Simulation summary

Compound & Space group & System & Method & Result & experiment \\
\hline
orthorhombic Si$_{2}$Se & Cmcm, orthorhombic & - & HSE06+D3 & net moment 0.00 μB/atom & - \\
Ti2Mo2C3 & R-3m & - & r2SCAN & net moment 0.00 μB/atom & - \\
CaFe2P2 & I4/mmm & (103) surface, no spin & r²SCAN+rVV10 & surface energy 1.72 J/m2 & - \\
Ca3Ga2Sn3O12 & I41/acd & - & r2SCAN & energy of formation -2.40 eV/atom & - \\
tetragonal TiPt$_{5}$Ga & P4/mmm, tetragonal & - & r2SCAN & net moment 0.00 μB/atom & - \\
orthorhombic Sr$_{2}$PdO$_{3}$ & Immm, orthorhombic & start: r²SCAN & G₀W₀@r²SCAN & least direct gap by G0W0 from r2SCAN 2.55 eV; excess of the least direct gap over the band gap by G0W0 from r2SCAN 0.39 eV & - \\
tau-Mo$_{2}$Co$_{21}$B$_{6}$ & - & - & r2SCAN & volume 9.7 Å³/atom & - \\
rhombohedral Li$_{2}$Ga$_{7}$ & R3m, rhombohedral & - & HSE06 & calculated least direct gap 0.87 eV; calculated band gap with spin-orbit coupling 0.18 eV & - \\
YAG (Y3Al5O12) & Ia-3d & Ca on Y's site & the study of a defect in DD-RSH-CAM (with r²SCAN's lattice and size correction) & defect's donor level by DD-RSH-CAM, below the conduction-band bottom 6.28 eV; defect's acceptor level by DD-RSH-CAM, above the valence-band top 2.11 eV; defect's deepest level by DD-RSH-CAM, from the nearer band edge 2.11 eV & - \\
rhombohedral Fe$_{2}$Co$_{4}$GaSi & R$\bar{3}$m, rhombohedral & - & r2SCAN & density 8.28 g/cm³; energy above competing phases -8 meV/atom; cohesive energy 4.82 eV/atom; states at Fermi level 0.16 per eV per atom & - \\
trigonal Ga$_{36}$TeSe$_{35}$ & P3m1, trigonal & - & HSE06+D3 & calculated band gap 1.72 eV & - \\
double perovskite Sr$_{2}$InTaO$_{6}$ & - & start: r²SCAN & G₀W₀@r²SCAN & least direct gap by G0W0 from r2SCAN 6.60 eV; excess of the least direct gap over the band gap by G0W0 from r2SCAN 0.12 eV & band gap 3.84 eV (powder, diffuse reflectance) \\